Calculated properties

| compound | space group | system | expt. | theory | volume per atom [Å³ per atom] |
|---|---|---|---|---|---|
| palladium nickel silicide PdNiSi2 | P4mm, No. 99 | - | - | PET-OMat-S (machine-learned potential) | 13.0 |
| rubidium iron germanide Rb3Fe4Ge16 | I4/mmm, No. 139 | - | - | GGA-PBE | 20.6 |
| ordered ZnTe0.5Se0.5 | P-4m2, No. 115 | -1% biaxial strain in the (100) plane | - | Stillinger-Weber (force field) | 25.3 |
| LiNbO3-type MgSiO3 | - | - | MgSiO3 (Pbca): volume = 10.41 Å³/atom (diffraction) | revPBE | 8.8 |
| 4H-SiC | P63mc, No. 186 | +4.5% biaxial strain in the (0001) plane | unstrained SiC (R3m): volume = 10.35 Å³/atom (diffraction) | DFT-LDA | 10.9 |
| tin platinum selenide SnPtSe4 | P-3m1, No. 164 | - | - | rVV10 | 24.2 |
| ZrCs2F4Br2 | P4/mmm, No. 123 | +1% uniaxial strain along [001] | - | PET-MAD-S 1.6 (machine-learned potential) | 25.4 |
| AlGaAsSb | P3m1, No. 156 | - | - | GGA-PBEsol | 25.8 |
| ordered MoSe1.5Te0.5 | P3m1, No. 156 | P3m1 order with 6% unlike pairs | - | DFT-LDA | 20.9 |
| Co | Fm-3m | no spin | Co (Fm-3m): volume = 11.13 Å³/atom (291 K, diffraction) | DFT-LDA | 9.6 |
| indium bismuth oxide InBiO2 | P63/mmc, No. 194 | - | - | SevenNet-l3i5 (machine-learned potential) | 19.7 |
| intermetallic PtCu6 | R-3m, No. 166 | -3% biaxial strain in the (0001) plane | - | r2SCAN meta-GGA | 11.8 |
| PbSi7C8 | P3m1 | - | - | PET-MAD-S 1.6 (machine-learned potential) | 11.3 |
| Ge2SnN4 | Pm, No. 6 | - | - | GGA-PBE | 14.2 |
| potassium indium telluride KInTe2 | I4/mcm, No. 140 | - | volume = 33.78 Å³/atom (296 K, diffraction) | GGA-PBE | 36.1 |
| Si3P4 | P63/m, No. 176 | at 0.5 GPa | - | GGA-PBE | 21.6 |
| ordered Mg0.5Zn0.5Te | R3m, No. 160 | - | - | GGA-PBEsol | 30.6 |
| intermetallic Co2Au2In3Al3 | Pm, No. 6 | -2.4% biaxial strain in the (001) plane | - | GGA-PBE | 17.7 |
| Pb2HfSnO6 | I4mm | at 2 GPa | - | AM05 | 13.9 |
| PdFe | P-6m2 | - | - | GGA-PBEsol | 13.2 |
| Ge2SSe | R-3m | at 2 GPa | - | SevenNet-l3i5 (machine-learned potential) | 20.8 |
| rutile TiO2 | P42/mnm | -1% uniaxial strain along [100] | unstrained TiO2 (P42/mnm): volume = 10.41 Å³/atom (diffraction) | Buckingham (force field) | 10.1 |
| Sr2NbTiO6 | P4/mmm | -1% uniaxial strain along [001] | - | PET-OMAD-S (machine-learned potential) | 12.3 |
| HfZr3O8 | Pmm2 | - | - | CHGNet 0.3.0 (machine-learned potential) | 11.6 |